Computed values

When Bi2O2Se (I4/mmm) is measured, the volume is 18.49 Å³/atom (diffraction). We ran WC on Bi2O2Se (space group I4/mmm) and found that its volume per atom is 18 A^3/atom.